LDA predicts that Hf₃Hg₂B₄ [P3̄m1, trigonal] has a formation energy of -0.79 eV/atom.
As measured, SnO (P4/nmm) has a formation enthalpy of -69.1 kcal/mol, or -1.5 eV/atom (298 K). optB86b-vdW gives SnO [Pca21] a formation energy of -1.39 eV/atom.
HSE06 predicts that CsIn(CO₃)₂ [R3̄, rhombohedral] has a formation energy of -1.64 eV/atom.
In experiments on YRh (Pm-3m), the formation enthalpy is -152 kJ/mol, or -0.789 eV/atom. r²SCAN gives YRh [Pnma, orthorhombic] a formation energy of -0.80 eV/atom.
r²SCAN predicts that LuPdPb [P6̄2m, hexagonal] has a formation energy of -0.73 eV/atom.
r²SCAN+rVV10 gives PbSb₂Te₄ [P3̄m1, trigonal] a formation energy of -0.20 eV/atom.
r²SCAN+rVV10 predicts that Cs2RbAlCl6 [Fm-3m] has a formation energy of -2.20 eV/atom.
r²SCAN gives LuSF [P2₁3, cubic] a formation energy of -3.22 eV/atom.